When YNiAl2 (Cmcm) is calculated with revPBE, the volume is 18.2 Å³/atom.

When berthierite (FeSb2S4) is calculated with MS2, the lattice constant a is 11.182 Å, the lattice constant b is 3.656 Å and the lattice constant c is 13.678 Å. As measured, FeSb2S4 (Pnma) has a = 11.423, b = 3.765, c = 14.174 Å (diffraction, on the paper's own axes).

When orthorhombic Ba5(BO3)3F (#62) is calculated with rev-vdW-DF2, the volume is 16.1 Å³/atom. In the lab, Ba5(BO3)3F (Pnma) shows a volume of 16.12 Å³/atom (293 K, diffraction).

When B2 LuIr (Pm-3m) is calculated with LAK, the lattice constant a is 3.385 Å. In experiments on it, a = 3.33 Å (CsCl type).

We ran optB86b-vdW on skutterudite CeRu4Sb12 and found that its spin moment of Ce is 0.00 μB.

We ran r2SCAN+D4 on D024 HfPd3 (#194) and found that its lattice constant a is 5.609 Å and its lattice constant c is 9.208 Å. Experiment gives it a = 5.595, c = 9.192 Å (DO24).

We ran PET-OMat (a learned potential that was trained on PBE), at its own relaxed structure and not DFT's on alpha-InCl (P213) and found that its volume is 31.0 Å³/atom. Experimentally, it has a volume of 29.56 Å³/atom (diffraction).

When Co3Al2Si3O12 garnet is calculated with optB86b-vdW, the spin moment of Co is 2.55 μB.

We ran RPBE on rock-salt indium monotelluride (remark: without LO-TO splitting) and found that its highest zone-center phonon is 68 cm-1.

When zinc-blende ZnS (#216) is calculated with vdW-DF3-opt2, the volume is 19.7 Å³/atom. When it is measured, the volume is 20.51 Å³/atom (diffraction).

When monazite-type strontium selenate is calculated with optB86b-vdW, the formation energy is -1.81 eV/atom. In the lab, it shows a formation enthalpy of -1143 kJ/mol (298 K).

When CsTi3Bi5 (P6/mmm) is calculated with DFT-LDA, the isotropic shear modulus is 18.1 GPa, the isotropic Young's modulus is 46.0 GPa, the isotropic Poisson's ratio is 0.271, the elastic constant C11 is 97.9 GPa, the elastic constant C12 is 44.7 GPa and the elastic constant C13 is 16.4 GPa.